AsPO$_{4}$ [#63] / r²SCAN / volume: 13 Å³/atom; vs measured: AsPO4 (Pnma): volume 12.71 Å³/atom (diffraction)
BiLi$_2$RbBr$_6$ [No. 148] / r²SCAN / volume: 35 Å³/atom